{"formula": "intermetallic FeCo5Zn2", "sg": "I4/mmm", "xc": "GGA-PBEsol", "a-axis lattice constant [Å]": 3.933, "lattice constant c [Å]": 11.46, "density [g cm⁻³]": 9.018, "average nearest-neighbor distance [Å]": 2.410, "shortest interatomic distance d_min [Å]": 2.385}
{"formula": "CaCu2O3 (calcium copper oxide)", "sg": "Pmmn", "xc": "r²SCAN", "a-axis lattice constant [Å]": 4.055, "lattice constant c [Å]": 3.522, "measured": "a = 9.949 Å (orthorhombic buckled two-leg ladder, 10 K, Pmmn setting, neutron powder diffraction, on the paper's own axes)"}